Calculated properties

* (0001)-oriented rhombohedral Al₄C₃ surface [R3̄c, No. 167]: DFT (r2SCAN) surface energy 0.85 J/m²
* InGaSb2 [I-42d]: hybrid DFT (HSE06) computed E_gap 0.47 eV [lab value: Ga0.5In0.5Sb (alloy, F-43m): band gap 0.34 eV]
* Ca2AgN [Cmcm]: DFT (r2SCAN) shear modulus μ 33 GPa, Young's modulus 83 GPa
* orthorhombic CuNdO₃ [Pnma, No. 62]: r²SCAN+U shear modulus μ 56 GPa, Young's modulus 146 GPa
* trigonal AlSiTe₃ [P3̄1m, No. 162]: r²SCAN+rVV10 computed E_gap 1.39 eV
* tetragonal Al₂La₂B₉ [I4/mmm, No. 139], dilute Ag dopant: DFT (r2SCAN) solution energy of Ag on the Al site -0.61 eV, solution energy of Ag on the Al site at saturation -0.12 eV, Ag_Al defect relaxation volume ΔV_rel 0.3 Å³
* tetragonal Ta₂Ti₂Al₇Ac₈Ba₂CsO₃₄ [P4/mmm, No. 123]: DFT (r2SCAN) V/N 12.7 Å³/atom
* tetragonal GdBa₂O₃I [P4/nmm, No. 129]: r²SCAN+rVV10 exfoliation energy (E_exf) 18.9 meV/Å², exfoliation energy E_exf (dispersion term omitted) 4.4 meV/Å²
* FeIr4Ga3 [R3]: DFT (r2SCAN) bulk modulus B 225 GPa
* Cu3AuGaAl3O8 [R-3m]: DFT (r2SCAN) heat of formation -2.04 eV per atom
* tetragonal AlAgGeS₄ [I4̄, No. 82]: hybrid DFT (HSE06) V/N 22.4 Å³/atom
* monoclinic TaScYb₂O₆ [P2₁/c, No. 14], neutral O monovacancy (V_O), O-rich growth conditions: DFT (r2SCAN) E_f 6.80 eV
* Sc17Ti4Ta4C21 [P-1], (10-1) surface: DFT (r2SCAN) surface energy 1.92 J/m²
* Ti3Co2Au2 [I4/mmm]: DFT (r2SCAN) density ρ 10.34 g/cc, formation energy with respect to competing phases 62 meV per atom, cohesive energy per atom 4.72 eV per atom, electronic density of states at the Fermi level N(EF) 0.43 per eV per atom
* Te4O9 [R-3]: r²SCAN+D4 V/N 14.1 Å³/atom [lab value: volume 13.97 Å³/atom (diffraction)]
* orthorhombic Pt₂LaSr [Amm2, No. 38]: DFT (r2SCAN) computed E_gap 0.00 eV